Computed values

crystal & symmetry & system & theory & bulk modulus [GPa] & experimental value \\
\hline
CaFe$_{2}$B$_{2}$ & I4/mmm & - & DFT (r2SCAN) & 94 & - \\
KTlIn2Cl4 & P2/m & - & DFT (r2SCAN) & 21 & - \\
Ga$_{4}$AlInN$_{6}$ & R3 & - & DFT (r2SCAN) & 187 & - \\
In$_{2}$GaSbAs$_{4}$ & I$\bar{4}$2m & - & MACE-MPA-0 (machine-learned potential) & 46 & - \\
Cs$_{2}$NaAgF$_{6}$ & Fm$\bar{3}$m & - & DFT-LDA & 55 & - \\
Zn$_{8}$SeS$_{3}$Te$_{4}$ & C2 & - & PET-OMat-S (machine-learned potential) & 52 & - \\
cubic AgTaO$_{3}$ & - & fixed KTaO$_{3}$ cell & DFT (PBEsol) & 197 & - \\
Sc$_{4}$ZnAuAg$_{6}$ & I4mm & - & DFT (PBEsol) & 107 & - \\
WMoS$_{4}$ & P$\bar{6}$m2 & - & rev-vdW-DF2 & 59 & - \\
anti-ReO3 Cu$_{3}$N & - & - & PBEsol+D3(BJ) & 144 & bulk modulus = 114 GPa (powder, synchrotron X-ray diffraction in a diamond anvil cell) \\
BaZnGe$_{2}$O$_{6}$ & R$\bar{3}$ & fixed SrZnGe$_{2}$O$_{6}$ cell & hybrid DFT (HSE06) & 151 & - \\
weberite-type La$_{3}$NbO$_{7}$ & Pnma & - & DFT (r2SCAN) & 112 & - \\